Calculated properties

## In2CuSrGe (I4mm)
GGA-PBEsol results
volume: 22.4 Å³/atom

## La3Y2LuSe3S3 (Cm)
HSE12s results
volume: 24.2 Å³/atom

## Pb2PtRhTi2 (P-6m2)
PET-OMat-S (machine-learned potential) results
remark: without LO-TO splitting
top optical phonon: 195 cm-1

## AlB2P3 (P3m1)
GGA-PBEsol results
volume: 14.2 Å³/atom

## Zn2Pt6N (Fm-3m)
r²SCAN results
density of states within about 0.2 eV of the Fermi level: 0.551 states/eV per atom

## Zr2N2Se (P63/mmc), at 12 GPa
HSE results
lattice constant a: 3.568 Å
lattice constant c: 12.88 Å
density: 6.772 g/cm³
mean distance to the nearest neighbour: 2.247 Å
shortest distance from Se to its first shell of neighbours: 2.825 Å
longest distance from Se to its first shell of neighbours: 3.131 Å
experiment: Zr2N2Se (P63/mmc) at ambient pressure: a = 3.64, c = 13.164 Å

## Al3RhMg2 (R-3m)
GGA-PBEsol results
volume: 16.6 Å³/atom

## PtAu7 (Fm-3m)
r²SCAN results
energy of formation: 0.00 eV/atom

## AlCu2Mo (P4/mmm)
r²SCAN results
resistivity times mean free path, ρλ (in the basal plane): 12.86 10⁻¹⁶ Ω m²
resistivity times mean free path, ρλ (along c): 13.69 10⁻¹⁶ Ω m²

## ThCs2Br2I4 (C2/m)
r²SCAN+D3(BJ)-ATM+SOC results
volume: 45.0 Å³/atom

## ZrHf2CN2 (I4/mmm)
HSE results
calculated band gap: 0.00 eV

## Al4RhCaSi2 (P4/mmm)
MS2 results
volume: 17.7 Å³/atom